Computed values

Within r2SCAN+rVV10, Pd₂InSe₃ (space group P3̄m1, No. 164) is found to have a total magnetic moment per atom of 0.00 μB per atom.
Within HSE06, Y₄C₇ (space group P2₁/c, No. 14) is found to have a total magnetic moment per atom of 0.00 μB per atom.
Within r2SCAN+rVV10, CaSnP (space group P4/nmm, No. 129) is found to have a total magnetic moment per atom of 0.00 μB per atom.
Y₂Ir₉B₆ (space group P6/mmm, No. 191) was studied in r2SCAN, where its total magnetic moment per atom equals 0.00 μB per atom.
Within r2SCAN+rVV10, GaSI (space group I4₁/a, No. 88) is found to have a total magnetic moment per atom of 0.00 μB per atom.
MgZn₃O₄ (space group P4̄3m, No. 215) was studied in r2SCAN, where its total magnetic moment per atom equals 0.00 μB per atom.
Within r2SCAN+rVV10, Ta₄W (space group I4/m, No. 87) is found to have a total magnetic moment per atom of 0.00 μB per atom.
Within r2SCAN, Hf₃TiO₈ (space group P1̄, No. 2) is found to have a total magnetic moment per atom of 0.00 μB per atom.
Co2TaAl (space group Fm-3m) was studied in r2SCAN, where its total magnetic moment per atom equals 0.50 μB per atom. As measured, it has a saturation moment per atom of 0.375 μB.
Hg₂CdTe₃ (space group Cc, No. 9) was studied in HSE06+D3, where its total magnetic moment per atom equals 0.00 μB per atom.
tetragonal Aurivillius-phase SrBi₄Ti₄O₁₅ was studied in HSE06, where its total magnetic moment per atom equals 0.00 μB per atom.
Within r2SCAN, Pt5Ag (space group P-3m1) (remark: the magnetic order is undecided) is found to have a total magnetic moment per atom of 0.15 μB per atom.
Zn₂In₂O₅ (space group Cm, No. 8) was studied in r2SCAN, where its total magnetic moment per atom equals 0.00 μB per atom.
Within PBEsol, Ba₃In (space group P6₃/m, No. 176) is found to have a total magnetic moment per atom of 0.00 μB per atom.
InMo3Se3 (space group P63/m) was studied in r2SCAN+rVV10, where its total magnetic moment per atom equals 0.00 μB per atom.
Within r2SCAN, Ca₃N₂ (space group P3̄m1, No. 164) is found to have a total magnetic moment per atom of 0.00 μB per atom.